At the rSCAN level, 2H-carborundum (P6₃mc, hexagonal) (ε_[0001] = -1%, uniaxial) shows a theoretical band gap of 2.76 eV. Experiment gives unstrained SiC (2H, P63mc) a band gap of 3.3 eV (298 K, indirect, approximate).
At the GGA-PBE level, rhombohedral Ga₂NP (R3m, rhombohedral) (ε_[0001] = -2.4%, uniaxial) shows a density of states within about 0.2 eV of the Fermi level of 0.058 states/eV per atom.
At the GW (G₀W₀@PBE) level, trigonal LaYO₃ (lanthanum yttriate) (P3m1, trigonal) (under biaxial strain of +2% in the (0001) plane) shows a theoretical smallest direct gap of 5.896 eV.
At the GGA-PBE level, rock-salt MnO (Fm-3m) (remark: not the ground state) shows a magnetic moment of 2.39 μB/atom.
At the rev-vdW-DF2 level, monoclinic Al₂B₃N₄As (Cm, monoclinic) (at p = 4.5 GPa) shows a volume of 10.9 Å³/atom.
According to LAK, cubic ordered Ba₀.₅Ca₀.₅TiO₃ (Fm3̄m, cubic) has a theoretical band gap of 2.32 eV.
According to HSE06+D3(BJ), rhombohedral ordered InP₀.₆As₀.₄ (R3m, rhombohedral) has a theoretical band gap of 0.62 eV. Experiment gives InP0.6As0.4 (alloy, F-43m) a band gap of 0.93 eV (film, 4 K, photoluminescence).
According to LAK, tetragonal Ca₂TiSbO₆ (P4/mmm, tetragonal) (remark: doubtful: it includes the strain energy of another functional's geometry) has a formation energy of -2.74 eV/atom.
According to PBE+D3(BJ), CdIn2Se4 (Ama2) (remark: doubtful: it includes the strain energy of another functional's geometry) has a formation energy of -0.51 eV/atom.
At the GGA-PBE level, Zr2GeSiO8 (I-4) (-2% biaxial strain in the (100) plane) shows a lattice constant c of 10.45 Å, a density of 5.590 g/cm³, a mean distance to the nearest neighbour of 1.794 Å, a shortest distance from Zr to its first shell of neighbours of 2.115 Å, a longest distance from Zr to its first shell of neighbours of 2.328 Å and a strain normal to the (100) plane of 1.682 %.
At the GLLB-SC level, orthorhombic Li₄TiO₄ (lithium orthotitanate) (Cmcm, orthorhombic) (ε_[001] = +1%, uniaxial) shows a theoretical smallest direct gap of 7.259 eV.
At the GGA-PBEsol level, Ruddlesden-Popper distrontium titanate (under biaxial strain of -1.5% in the (100) plane) (remark: without LO-TO splitting) shows a highest zone-center phonon of 588 cm-1. Experiment gives unstrained Sr2TiO4 (I4/mmm) a highest zone-centre phonon of 578 cm⁻¹ (powder, Raman).
At the WC level, Cs2LiLuCl6 (R-3m) shows a hole mass (harmonic mean over directions) of 1.753 m_e.
At the GGA-PBE level, Al2CO (P-6m2) shows a formation energy of -1.20 eV/atom.
According to WC, Ru2Pt (P63/mmc) (on the lattice of Ru2Ni) has a density of states within about 0.2 eV of the Fermi level of 0.969 states/eV per atom.
According to GGA-PBE, monoclinic TaNb₂AsP₂ (Cm, monoclinic) (ε_[100] = -1%, uniaxial) has an energy relative to the unstrained cell of 1.077 meV/atom and a uniaxial stress, positive in tension of -1.961 GPa.